Task: estimate the GGA-PBEsol result for cubic diamond (carbon) (uniaxial [001] strain of +0.8%) (remark: without LO-TO splitting).
Answer: top zone-centre optical mode 1300 1/cm
Experimentally, unstrained C (diamond, Fd-3m) has a highest zone-centre phonon of 1332 cm⁻¹ (single crystal, Raman).

Q: What does PET-OMat-S (machine-learned potential) give for cubic MoCoAgCu in No. 216?
A: The lowest zone-center optical phonon frequency (negative if imaginary) is 160.6 1/cm.

Task: estimate the AM05 result for trigonal TaTi$_{2}$C$_{3}$ in No. 164.
Answer: enthalpy of formation -0.84 eV per atom

Task: estimate the GGA-PBEsol result for antifluorite lithium selenide.
Answer: average volume per atom 17.5 Å^3/atom
When Li2Se (Fm-3m) is measured, the volume is 18.05 Å³/atom (diffraction).